## PbSiC2 in P3m1
DFT-PBE results
lattice parameter along the a axis: 3.407 Å
c: 5.710 Å
theoretical density: 7.503 g cm⁻³
average nearest-neighbor distance: 1.987 Å
shortest bond length from Pb to its first coordination sphere: 2.196 Å
longest Pb–X distance (X = first-shell neighbor): 2.326 Å

## monoclinic Ga2BaAs2 in P21/c, no. 14
DFT-PBE results
lattice parameter along the a axis: 7.625 Å
unit-cell parameter b: 10.12 Å
c: 7.719 Å
theoretical density: 5.274 g cm⁻³
average nearest-neighbor distance: 2.701 Å
β angle of the conventional unit cell: 115.6 degrees
lab value: a = 7.495 Å (single crystal, single-crystal X-ray diffraction, on the paper's own axes); Ga2BaAs2 (phase not stated): density 5.53 g/cm³ (200 K, calculated from X-ray cell)

## SrCuHfO4 in I4mm, at 5 GPa
DFT-PBEsol results
lattice parameter along the a axis: 3.729 Å
c: 11.85 Å
theoretical density: 7.933 g cm⁻³
average nearest-neighbor distance: 2.031 Å
shortest bond length from O to its first coordination sphere: 1.865 Å
longest O–X distance (X = first-shell neighbor): 2.076 Å

## Ti3Co3GeSi2 in P-6
DFT-PBEsol results
lattice parameter along the a axis: 6.025 Å
c: 3.674 Å
theoretical density: 6.459 g cm⁻³
average nearest-neighbor distance: 2.398 Å

## ZrNbCl6 in Fm-3m
DFT-PBEsol results
lattice parameter along the a axis: 9.764 Å
theoretical density: 2.832 g cm⁻³
average nearest-neighbor distance: 2.421 Å

## tetragonal WCuPb2O6 in I4/m, no. 87
DFT-PBEsol results
lattice parameter along the a axis: 5.335 Å
c: 8.876 Å
theoretical density: 9.963 g cm⁻³
average nearest-neighbor distance: 2.077 Å
shortest bond length from Cu to its first coordination sphere: 1.944 Å
longest Cu–X distance (X = first-shell neighbor): 1.944 Å

## Cd2SeSO8 in Pm, +2% biaxial strain in the (001) plane
DFT-PBE results
lattice parameter along the a axis: 5.092 Å
unit-cell parameter b: 6.743 Å
c: 4.922 Å
theoretical density: 4.561 g cm⁻³
average nearest-neighbor distance: 1.706 Å
shortest bond length from O to its first coordination sphere: 1.476 Å

## rhombohedral Ga2InLuO6 in R3, no. 146, (0001) biaxial strain, ε = +1.6%
DFT-PBEsol results
lattice parameter along the a axis: 5.331 Å
c: 14.01 Å
theoretical density: 7.587 g cm⁻³
average nearest-neighbor distance: 2.008 Å
shortest bond length from Lu to its first coordination sphere: 2.149 Å
longest Lu–X distance (X = first-shell neighbor): 2.274 Å

## orthorhombic In2TeS in Ima2, no. 46, (001) biaxial strain, ε = -2.4%
DFT-PBEsol results
lattice parameter along the a axis: 6.579 Å
unit-cell parameter b: 7.933 Å
c: 8.272 Å
theoretical density: 5.990 g cm⁻³
average nearest-neighbor distance: 2.769 Å
shortest bond length from Te to its first coordination sphere: 2.814 Å

## α-silicon nitride in P31c, no. 159, under 3 GPa pressure
DFT-PBE results
lattice parameter along the a axis: 7.799 Å
c: 5.654 Å
theoretical density: 3.129 g cm⁻³
average nearest-neighbor distance: 1.738 Å
shortest bond length from Si to its first coordination sphere: 1.732 Å
longest Si–X distance (X = first-shell neighbor): 1.759 Å
lab value: Si3N4 (α, P31c) at ambient pressure: density 3.2 g/cm³ (300 K); Si3N4 (α, hexagonal, P31c) at ambient pressure: a = 7.8 Å

## TiSn2S3Se3 in P3m1
PBE+D3(BJ) results
lattice parameter along the a axis: 3.657 Å
c: 17.53 Å
theoretical density: 5.057 g cm⁻³
average nearest-neighbor distance: 2.577 Å
shortest bond length from S to its first coordination sphere: 2.446 Å
longest S–X distance (X = first-shell neighbor): 2.585 Å

## cubic SnTlF3 in Pm-3m, no. 221, under 1.5 GPa pressure
DFT-PBEsol results
lattice parameter along the a axis: 4.587 Å
theoretical density: 6.539 g cm⁻³
average nearest-neighbor distance: 2.484 Å
shortest bond length from Sn to its first coordination sphere: 2.294 Å
longest Sn–X distance (X = first-shell neighbor): 2.294 Å
volumetric change: -3.016 %

## monoclinic PdPtSe3S in P21, no. 4
rev-vdW-DF2 results
lattice parameter along the a axis: 5.814 Å
unit-cell parameter b: 5.677 Å
c: 7.907 Å
theoretical density: 7.261 g cm⁻³
average nearest-neighbor distance: 2.378 Å
β angle of the conventional unit cell: 91.29 degrees

## hexagonal technetium mononitride in P63/mmc, no. 194
DFT-PBE results
lattice parameter along the a axis: 2.807 Å
c: 5.668 Å
theoretical density: 9.612 g cm⁻³
average nearest-neighbor distance: 2.153 Å
shortest distance between technetium and a neighbouring atom: 2.153 Å

## tetragonal barium calcium tungstate in I4/m, no. 87
DFT-PBE results
lattice parameter along the a axis: 5.970 Å
c: 8.529 Å
theoretical density: 6.496 g cm⁻³
average nearest-neighbor distance: 2.154 Å
lab value: a = 5.936, c = 8.393 Å (powder X-ray diffraction)

## hexagonal MoSSe in P63mc, no. 186
PBE+D3(BJ) results
lattice parameter along the a axis: 3.212 Å
c: 12.37 Å
theoretical density: 6.222 g cm⁻³
average nearest-neighbor distance: 2.444 Å

## BaTiTe3 in P63/mmc
DFT-r2SCAN results
lattice parameter along the a axis: 7.688 Å
c: 6.369 Å
theoretical density: 5.786 g cm⁻³
average nearest-neighbor distance: 2.990 Å
shortest bond length from Te to its first coordination sphere: 2.777 Å
longest Te–X distance (X = first-shell neighbor): 2.777 Å

## TiV2NbO8 in Pm, -1.5% uniaxial strain along [001]
DFT-PBEsol results
lattice parameter along the a axis: 5.904 Å
unit-cell parameter b: 3.854 Å
c: 8.628 Å
theoretical density: 3.135 g cm⁻³
average nearest-neighbor distance: 1.841 Å
shortest bond length from Nb to its first coordination sphere: 1.840 Å

## orthorhombic ReMo3S8 in Pmm2, no. 25, (010) biaxial strain, ε = -3%
r2SCAN+D3(BJ) results
lattice parameter along the a axis: 3.067 Å
unit-cell parameter b: 12.48 Å
c: 5.334 Å
theoretical density: 5.942 g cm⁻³
average nearest-neighbor distance: 2.378 Å
shortest bond length from Mo to its first coordination sphere: 2.380 Å

## YAl3O6 in R3, +0.8% uniaxial strain along [0001]
DFT-r2SCAN results
lattice parameter along the a axis: 5.012 Å
c: 13.29 Å
theoretical density: 4.582 g cm⁻³
average nearest-neighbor distance: 1.904 Å
shortest bond length from Al to its first coordination sphere: 1.851 Å
longest Al–X distance (X = first-shell neighbor): 1.979 Å

## orthorhombic Ni12PtFeMn2 in Pmmm, no. 47, (010) biaxial strain, ε = +2%
DFT-PBEsol results
lattice parameter along the a axis: 3.587 Å
unit-cell parameter b: 6.897 Å
c: 7.224 Å
theoretical density: 9.898 g cm⁻³
average nearest-neighbor distance: 2.470 Å
shortest bond length from Fe to its first coordination sphere: 2.443 Å

## monoclinic Nb3TaO8 in C2/m, no. 12
DFT-PBEsol results
lattice parameter along the a axis: 9.859 Å
unit-cell parameter b: 5.763 Å
c: 4.925 Å
theoretical density: 6.975 g cm⁻³
average nearest-neighbor distance: 2.011 Å
β angle of the conventional unit cell: 90.05 degrees

## LuAgV4O12 in P-1, +0.5% biaxial strain in the (001) plane
DFT-PBEsol results
lattice parameter along the a axis: 5.592 Å
unit-cell parameter b: 7.131 Å
c: 7.141 Å
theoretical density: 4.250 g cm⁻³
average nearest-neighbor distance: 1.762 Å
shortest bond length from O to its first coordination sphere: 1.617 Å

## monoclinic MnMg2Sr2F10 in C2/m, no. 12
PBE+U results
lattice parameter along the a axis: 18.22 Å
unit-cell parameter b: 5.917 Å
c: 7.866 Å
β angle of the conventional unit cell: 109.5 degrees

## cubic BiCoZr in F-43m, no. 216
DFT-PBEsol results
lattice parameter along the a axis: 6.140 Å
theoretical density: 10.30 g cm⁻³
average nearest-neighbor distance: 2.659 Å
shortest bond length from Bi to its first coordination sphere: 2.659 Å
longest Bi–X distance (X = first-shell neighbor): 2.659 Å
lab value: a = 6.174 Å (polycrystal, X-ray diffraction)

## Ga3AlN4 in P-43m, -0.5% uniaxial strain along [111]
DFT-PBEsol results
lattice parameter along the a axis: 4.461 Å
theoretical density: 5.463 g cm⁻³
average nearest-neighbor distance: 1.911 Å
shortest bond length from Ga to its first coordination sphere: 1.942 Å
longest Ga–X distance (X = first-shell neighbor): 1.946 Å
average lateral strain: 0.089 %

## monoclinic hafnium titanate in P21/m, no. 11, (010) biaxial strain, ε = +1.2%
DFT-PBE results
lattice parameter along the a axis: 6.164 Å
unit-cell parameter b: 3.613 Å
c: 7.010 Å
theoretical density: 6.653 g cm⁻³
average nearest-neighbor distance: 1.916 Å
shortest bond length from Ti to its first coordination sphere: 1.753 Å
lab value: unstrained HfTiO4 (Pbcn): density 7.21 g/cm³

## perovskite rubidium manganese fluoride
DFT-PBEsol results
lattice parameter along the a axis: 4.224 Å
theoretical density: 4.349 g cm⁻³
average nearest-neighbor distance: 2.287 Å
shortest bond length from Mn to its first coordination sphere: 2.112 Å
longest Mn–X distance (X = first-shell neighbor): 2.112 Å
lab value: a = 4.24 Å (cubic perovskite, 300 K, X-ray diffraction), density 4.32 g/cm³ (perovskite)

## hexagonal Pb2KPCl2 in P-6m2, no. 187
DFT-PBEsol results
lattice parameter along the a axis: 4.107 Å
c: 11.56 Å
theoretical density: 5.461 g cm⁻³
average nearest-neighbor distance: 2.992 Å
shortest bond length from Cl to its first coordination sphere: 3.073 Å
longest Cl–X distance (X = first-shell neighbor): 3.191 Å

## hexagonal Fe8YSmB2 in P6/mmm, no. 191
DFT-PBE results
lattice parameter along the a axis: 5.084 Å
c: 7.041 Å

## westerveldite (iron arsenide)
DFT-PBEsol results
lattice parameter along the a axis: 5.383 Å
unit-cell parameter b: 3.219 Å
c: 5.961 Å
theoretical density: 8.410 g cm⁻³
average nearest-neighbor distance: 2.304 Å
shortest bond length from Fe to its first coordination sphere: 2.304 Å
lab value: a = 5.442, b = 3.373, c = 6.028 Å (orthorhombic MnP-type, 300 K, Pnma setting, diffraction, on the paper's own axes), density 7.83 g/cm³ (298 K)

## trigonal Al3NiPt in P3m1, no. 156, (0001) biaxial strain, ε = +1%
DFT-PBE results
lattice parameter along the a axis: 4.192 Å
c: 5.051 Å
theoretical density: 7.230 g cm⁻³
average nearest-neighbor distance: 2.488 Å
shortest bond length from Pt to its first coordination sphere: 2.505 Å
longest Pt–X distance (X = first-shell neighbor): 2.875 Å